perovskite YGaO3 was studied in GGA-PBEsol, where its elastic Debye temperature equals 559.6 K. Within GGA-PBEsol, SrMgAl4 (space group P6/mmm, hexagonal) (ε_[11-20] = +1%, uniaxial) (remark: doubtful: the k-mesh, or the interpolation on it, may be too coarse) is found to have an energy relative to the unstrained cell of 0.315 meV/atom and a uniaxial stress, positive in tension of 0.476 GPa. CrB-type NbB (space group Cmcm, orthorhombic) was studied in GGA-PBEsol, where its electron-phonon coupling constant λ equals 0.230 and its electrons' mean free path at 300 K equals 16.97 nm. Within r²SCAN, Zr3MoSi2 (space group Cmmm, orthorhombic) is found to have an energy of formation of -0.53 eV/atom. Fe3Ti2Si (space group P-3m1, trigonal) was studied in LDA, where its transverse speed of sound in a polycrystal equals 4.487 km/s and its elastic Debye temperature equals 662.4 K. Within rev-vdW-DF2, MoN (space group P63/mmc) (-1.2% biaxial strain in the (10-10) plane) is found to have a density of states within about 0.2 eV of the Fermi level of 0.384 states/eV per atom. ordered CuGaSe0.5Te1.5 (space group C2, monoclinic) (-2.4% equibiaxial strain in (001)) was studied in GGA-PBEsol, where its theoretical band gap equals 0.32 eV. HfZr2Cu (space group P4/mmm, tetragonal) was studied in PET-OMat-S (machine-learned potential), where its bulk modulus equals 105 GPa. Sc4Se3O4 (space group Amm2, orthorhombic) was studied in HSE (remark: doubtful: the k-mesh, or the interpolation on it, may be too coarse), where its theoretical band gap equals 0.71 eV. Ba2ScAuO6 (space group Fm-3m, cubic) was studied in RPA@r2SCAN, where its energy of formation equals -2.28 eV/atom. Within GGA-PBEsol, HfTi2S3 (space group P-62c, hexagonal) is found to have a longitudinal speed of sound in a polycrystal of 6.646 km/s, a transverse speed of sound in a polycrystal of 3.955 km/s and an elastic Debye temperature of 526.4 K. Sc2Se3 (space group R-3c) was studied in PET-MAD-S 1.6 (machine-learned potential), where its elastic constant C44 equals 40.38 GPa, its Poisson's ratio (Hill average) equals 0.289, its longitudinal speed of sound in a polycrystal equals 5.094 km/s, its transverse speed of sound in a polycrystal equals 2.774 km/s and its elastic Debye temperature equals 317.7 K. Within GGA-PBEsol, Ni2PtMn (space group P4/mmm, tetragonal) (using the Ni2PtPd cell parameters) (remark: without LO-TO splitting) is found to have a top optical phonon of 243 cm-1. Pb3Mg2S3Se2 (space group R3m, rhombohedral) was studied in LDA, where its theoretical band gap equals 0.28 eV. Within PET-OMAD-S (machine-learned potential), VNbMo6 (space group Amm2, orthorhombic) is found to have an energy of formation of -0.07 eV/atom. Within GGA-PBEsol, Ga3P2Sb (space group Cm, monoclinic) (using the Ga3As2Sb cell parameters) (remark: without LO-TO splitting) is found to have a top optical phonon of 328 cm-1. In experiments on Ga3P2Sb (alloy, F-43m), the highest zone-centre phonon is 335 cm⁻¹ (film, Raman scattering). ZrGeO4 (space group I-4m2, tetragonal) was studied in GGA-PBEsol (remark: without LO-TO splitting), where its top optical phonon equals 715 cm-1. When ZrGeO4 (I41/a) is measured, the highest zone-centre phonon is 802 cm⁻¹ (powder, Raman spectroscopy). TaAsO5 (space group P4/nmm, tetragonal) was studied in GGA-PBEsol, where its shear modulus (Hill average) equals 65.17 GPa, its Young's modulus (Hill average) equals 168.9 GPa, its elastic constant C11 equals 291.1 GPa, its elastic constant C12 equals 59.43 GPa and its elastic constant C13 equals 85.76 GPa. TaZnGaAl (space group I-4m2, tetragonal) was studied in HSE, where its elastic Debye temperature equals 416.1 K. Within MACE-MPA-0 (machine-learned potential), RuO2 (space group P42/mnm, tetragonal) is found to have a lowest optical phonon at the zone centre (negative if imaginary) of 136.2 cm⁻¹. PtZnAgSb (space group F-43m, cubic) was studied in LDA, where its theoretical band gap equals 0.00 eV. Within PBEsol on HSE06 bands + SOC, LiScSeTe (space group R3m, rhombohedral) is found to have an electron mobility at 300 K (mean over directions) of 54.93 cm²/(V s), an electron mobility at 300 K (in the basal plane) of 61.33 cm²/(V s), an electron mobility at 300 K (along c) of 42.14 cm²/(V s), a hole mobility at 300 K (mean over directions) of 87.82 cm²/(V s), a hole mobility at 300 K (in the basal plane) of 123.0 cm²/(V s) and a hole mobility at 300 K (along c) of 17.40 cm²/(V s). YMoN3 (space group P21/m, monoclinic) was studied in GGA-PBEsol (remark: doubtful), where its hole mass (harmonic mean over directions) equals 0.720 m_e. Within r2SCAN+D4, Ga4AlBN6 (space group R3, rhombohedral) is found to have a static permittivity of 9.8.